First-principles data

With DFT-PBE, we obtain for Ba2SnPbO6 (Fm-3m) (-1% biaxial strain in the (001) plane) a lowest zone-centre optic mode frequency (negative when imaginary) of -140.7 1/cm.
Calculations on YAlGa2N4 (I-4) (-0.8% uniaxial strain along [001]) with DFT-r2SCAN yield a V/N of 13 Å3/atom.
Calculations on tetragonal KLaSn2O6 (P4/mmm, no. 123) with DFT-PBE yield a calculated minimum direct band gap of 1.188 eV.
With r2SCAN+D3(BJ), we obtain for triclinic ordered InSe0.25S0.75 (P1, no. 1) (biaxially strained by +1.5% in the (001) plane) a V/N of 25 Å3/atom.
With B3LYP, we obtain for tetragonal Li3CuO3 (P42/mnm, no. 136) (+3% biaxial strain in (001), no Poisson relaxation) a calculated electronic band gap of 2.9 eV. In experiments on Li3CuO3 (phase not stated), the band gap is 0.88 eV (298 K, n-type).
With DFT-PBE, we obtain for tetragonal RhCuAl4 (P4/mmm, no. 123) (external pressure of 12 GPa) a near-Fermi-level density of states (DOS, window half-width ≈ 0.2 eV) of 0.423 states/eV per atom.
Calculations on rhombohedral Zr5C3Si2 (R-3m, no. 166) with PET-OMat-S (machine-learned potential) yield an E_form of -0.8 eV/atom.
With HSE06@PBE, we obtain for LiLa4AuO8 (Cmmm) (+4.5% uniaxial strain along [001], other dimensions held) a calculated minimum direct band gap of 3.344 eV.
Calculations on orthorhombic TmCoSi (Pnma, no. 62) with DFT-PBE yield a V/N of 16 Å3/atom.
With MACE-MPA-0+D3(BJ) (machine-learned potential), we obtain for Y2Sc3GaN6 (Cm) a lowest zone-centre optic mode frequency (negative when imaginary) of 98.61 1/cm.
Calculations on orthorhombic ordered Ga0.75Al0.25N (Pmc21, no. 26) (uniaxially strained by +3% along [100]) with HSE06@PBE yield a calculated minimum direct band gap of 3.341 eV. As measured, Ga0.75Al0.25N (alloy, P63mc) has a band gap of 3.95 eV (film, 106 nm, 300 K, spectroscopic ellipsometry).
Calculations on trigonal ordered Na0.5Li0.5S (P-3m1, no. 164) with TPSS (remark: doubtful: it includes the strain energy of another functional's geometry) yield an E − E(P63/mmc ordering) of 36.65 meV/atom.
With HSE06@PBE, we obtain for trigonal Ga2AlPAs2 (P3m1, no. 156) (biaxially strained by +1% in the (0001) plane) a calculated minimum direct band gap of 1.388 eV.
With mBJ, we obtain for monoclinic Hf2SnGeO8 (Cm, no. 8) an effective mass of electrons of 0.58 m_e.
Calculations on MgHgO2 (P3m1) with MACE-MPA-0 (machine-learned potential) (remark: without LO-TO splitting) yield a highest optical phonon frequency at Γ of 536 1/cm.
Calculations on trigonal ScVCl6 (P-31m, no. 162) with DFT (LDA) (remark: doubtful: it includes the strain energy of another functional's geometry) yield an E_form of -1.8 eV/atom.